Calculations on ZrCoP (space group F-43m) with PBE yield a V/N of 15.4 Å³/atom.

With r2SCAN, we obtain for GaAl2PAs2 (space group P3m1) (-0.75% uniaxial strain along [0001]) a V/N of 21.9 Å³/atom.

With PBE, we obtain for monoclinic Zn$_2$PbSn (space group Pm, no. 6) a V/N of 22.9 Å³/atom.

With MACE-MPA-0 (machine-learned potential), we obtain for cubic FeNi (space group Pm$\bar{3}$m, no. 221) a V/N of 11.7 Å³/atom. As measured, FeNi (P4/mmm) has a volume of 11.49 Å³/atom (diffraction).

With PBEsol, we obtain for orthorhombic LS2 (space group Ccc2, no. 37) (+2% biaxial strain in the (001) plane) a V/N of 11.7 Å³/atom. Measurements on unstrained Li2Si2O5 (Ccc2) find a volume of 11.23 Å³/atom (293 K, diffraction).

With MACE-MPA-0 (machine-learned potential), we obtain for cubic Si$_4$GeC$_3$ (space group P$\bar{4}$3m, no. 215) (+1% uniaxial strain along [111]) a V/N of 12.9 Å³/atom.

With PBE, we obtain for KYAu2Al2 (space group Cm) a V/N of 23.0 Å³/atom.

With PBEsol, we obtain for orthorhombic CoAgCu$_2$ (space group Pmm2, no. 25) (+0.8% uniaxial strain along [001]) a V/N of 12.6 Å³/atom.

With PBE, we obtain for tetragonal Nb$_9$Fe$_4$Ge (space group I4/mcm, no. 140) a V/N of 16.0 Å³/atom.

With PET-OMat-S (machine-learned potential), we obtain for tetragonal Ge$_5$SiN$_8$ (space group I$\bar{4}$, no. 82) a V/N of 11.3 Å³/atom.

Calculations on cubic V$_4$C (space group Pm$\bar{3}$m, no. 221) with PBE yield a V/N of 12.5 Å³/atom.

With r²SCAN+rVV10, we obtain for B4N3P (space group Amm2) a V/N of 10.5 Å³/atom.

With PBEsol, we obtain for orthorhombic Mg$_2$CdWTe$_6$ (space group Imm2, no. 44) a V/N of 36.5 Å³/atom.

Calculations on hexagonal ZrWC$_2$ (space group P$\bar{6}$m2, no. 187) (+2.4% uniaxial strain along [1-100]) with PBEsol yield a V/N of 11.7 Å³/atom.

Calculations on cubic lanthanum aluminum oxide (+0.8% biaxial strain in the (001) plane) with PET-MAD-S 1.6 (machine-learned potential) yield a V/N of 10.9 Å³/atom. In the lab, unstrained LaAlO3 (Pm-3m) shows a volume of 11.11 Å³/atom (diffraction).

With PET-OMat-S+D3(BJ) (machine-learned potential), we obtain for trigonal W$_3$MoS$_4$Se$_4$ (space group P3m1, no. 156) (+2.4% uniaxial strain along [1-100]) a V/N of 19.0 Å³/atom.

With PET-OMat-S+D3(BJ) (machine-learned potential), we obtain for orthorhombic SrBiO$_2$Cl (space group Cmcm, no. 63) a V/N of 20.0 Å³/atom.

With PBE, we obtain for Pb2TiSnO6 (space group Pmm2) (+1.5% biaxial strain in the (010) plane) a V/N of 14.1 Å³/atom.

Calculations on rhombohedral CsLiClBr (space group R3m, no. 160) (at 0.5 GPa) with PBE yield a V/N of 30.2 Å³/atom.

Calculations on monoclinic ZrSnS$_4$ (space group P2/m, no. 10) (at 1 GPa) with PBE+D3(BJ) yield a V/N of 21.6 Å³/atom.

Calculations on trigonal Ga$_5$BAs$_6$ (space group P3m1, no. 156) with GFN1-xTB (tight binding) yield a V/N of 22.2 Å³/atom.

Calculations on cubic CuZnH$_3$ (space group Pm$\bar{3}$m, no. 221) with PET-OMat-S (machine-learned potential) yield a V/N of 8.7 Å³/atom.

Calculations on monoclinic HfSnCl$_8$ (space group P2, no. 3) with PET-OMat-S+D3(BJ) (machine-learned potential) yield a V/N of 27.6 Å³/atom.

With PBE+D3(BJ), we obtain for trigonal dialuminum tritelluride (space group P$\bar{3}$m1, no. 164) (+2.4% uniaxial strain along [11-20]) a V/N of 26.8 Å³/atom.

With LDA, we obtain for MoTe2 (space group P21/m) a V/N of 24.8 Å³/atom. In experiments on MoTe2 (P63/mmc), the volume is 24.96 Å³/atom (diffraction).

Calculations on tetragonal HfTaC$_2$ (space group P$\bar{4}$m2, no. 115) (+1% biaxial strain in the (100) plane) with PET-OMat-S (machine-learned potential) yield a V/N of 15.1 Å³/atom.

Calculations on erniggliite (Tl$_2$As$_2$SnS$_6$) (+1.5% uniaxial strain along [0001]) with MACE-MPA-0 (machine-learned potential) yield a V/N of 27.5 Å³/atom. In experiments on unstrained Tl2As2SnS6 (P-3), the volume is 25.17 Å³/atom (diffraction).

With CHGNet 0.3.0 (machine-learned potential), we obtain for trigonal Ga$_3$PAs$_2$ (space group P3m1, no. 156) a V/N of 22.6 Å³/atom.

Calculations on orthorhombic WMoO$_6$ (space group Pmc2$_1$, no. 26) (+1% uniaxial strain along [010]) with rVV10 yield a V/N of 12.9 Å³/atom.

With LDA, we obtain for orthorhombic Ag$_3$Cu$_3$Sn$_2$ (space group Pmm2, no. 25) a V/N of 15.6 Å³/atom.

With PBE, we obtain for orthorhombic lead zirconium oxide (space group Pnma, no. 62) a V/N of 14.4 Å³/atom. Experiment gives PbZrO3 (Pbam) a volume of 14.25 Å³/atom (300 K, diffraction).

With LDA, we obtain for rhombohedral GaB$_3$As$_4$ (space group R3m, no. 160) a V/N of 15.6 Å³/atom.